[HSE06] orthorhombic GeRuSi (space group Pnma, orthorhombic): calculated Eg = 0.0 eV
[MS1] hexagonal TaNb₂ZrS₈ (space group P6̄m2, hexagonal) (remark: doubtful: it includes the strain energy of another functional's geometry): heat of formation = -1.1 eV per atom
[SevenNet-l3i5 (machine-learned potential)] rhombohedral BaB₂GeO₆ (space group R3̄, rhombohedral): isotropic shear modulus μ (Hill approximation) = 48.77 GPa, Young's modulus (Voigt–Reuss–Hill average) = 127.6 GPa, elastic stiffness c11 = 265.1 GPa, elastic stiffness c12 = 80.63 GPa, elastic stiffness c13 = 74.28 GPa, elastic stiffness c33 = 108.7 GPa
[PBEsol] tetragonal Mn₃AuN (space group P4̄m2, tetragonal), +3% equibiaxial strain in (110) (remark: doubtful: two programs disagree under PBEsol): 589 nm extinction coefficient = 3.068
[HSE06] monoclinic CsTaI₆ (space group C2/m, monoclinic): calculated Eg = 1.9 eV
[MACE-MPA-0 (machine-learned potential)] trigonal ordered Ga₁.₅Al₁.₅N₂Sb (space group P3m1, trigonal): heat of formation = -0.6 eV per atom
[r²SCAN] tetragonal HgTa₂O₆ (space group P4₂/mnm, tetragonal), +3% equibiaxial strain in (001): calculated Eg (direct) = 2.562 eV
[HSE06] hexagonal Gd₆CoTe₂ (space group P6̄2m, hexagonal), [0001] axis strained uniaxially by -2% (remark: doubtful): maximum atom-resolved spin moment = 7.200 μB
[rMS-RPBEl] LaZnGa (space group Imm2): calculated Eg = 0.0 eV
[rSCAN] cubic AuCu (space group Pm3̄m, cubic): mean atomic volume = 15 A^3/atom [lab value: AuCu (P4/mmm): volume 14.39 Å³/atom (diffraction)]
[r²SCAN] orthorhombic Lu₂GaSi₂ (space group Immm, orthorhombic): calculated Eg = 0.0 eV
[r2SCAN+D3(BJ)] trigonal FePtSe (space group P3̄m1, trigonal), in the unit cell of FeNiSe: density of states within about 0.2 eV of the Fermi energy = 0.468 states/eV per atom, spin polarization P close to the Fermi level = 12.07 %, maximum atom-resolved spin moment = 2.935 μB
[r²SCAN] ScPd6Sb (space group P4/mmm): heat of formation = -0.6 eV per atom
[optB86b-vdW] PuSb (space group P4/mmm): calculated Eg = 0.0 eV
[PBEsol] cubic Ba₃InO (space group Pm3̄m, cubic) (remark: without LO-TO splitting): highest phonon wavenumber at q = 0 (without LO–TO splitting) = 145 1/cm
[vdW-DF-C09] tetragonal Co₃InSn₂ (space group P4mm, tetragonal): density of states within about 0.2 eV of the Fermi energy = 0.931 states/eV per atom, spin polarization P close to the Fermi level = -44.74 %, maximum atom-resolved spin moment = 1.543 μB
[PBEsol] cubic Li₂CdGe (space group Fm3̄m, cubic): elastic stiffness c44 = 46.87 GPa, VRH Poisson's ratio = 0.302
[PBEsol] tetragonal Mn₃Co₄Ga (space group P4/mmm, tetragonal): heat of formation = -0.1 eV per atom
[PET-OMAD-S (machine-learned potential)] monoclinic Cu₂HgSnS₃Se (space group Cm, monoclinic): isotropic shear modulus μ (Hill approximation) = 21.45 GPa, Young's modulus (Voigt–Reuss–Hill average) = 58.20 GPa, VRH Poisson's ratio = 0.357, vL (polycrystal) = 4.014 km s⁻¹, polycrystalline transverse sound velocity = 1.894 km s⁻¹, θD from elastic constants = 227.9 K
[LDA (VWN)] CTe2 (space group Cmce), at 6 GPa: density of states within about 0.2 eV of the Fermi energy = 0.219 states/eV per atom
[PBEsol] Ta2W3Sn (space group Cmmm): density of states within about 0.2 eV of the Fermi energy = 0.586 states/eV per atom
[LDA] CaPbC2O6 (space group R-3) (remark: without LO-TO splitting): highest phonon wavenumber at q = 0 (without LO–TO splitting) = 1448 1/cm
[BEEF-vdW] tetragonal Pb₂OPo (space group P4/nmm, tetragonal) (remark: without LO-TO splitting): highest phonon wavenumber at q = 0 (without LO–TO splitting) = 345 1/cm
[HSE06] rhombohedral In₂Ga₂Al₃Sb₇ (space group R3m, rhombohedral): calculated Eg (direct) = 0.700 eV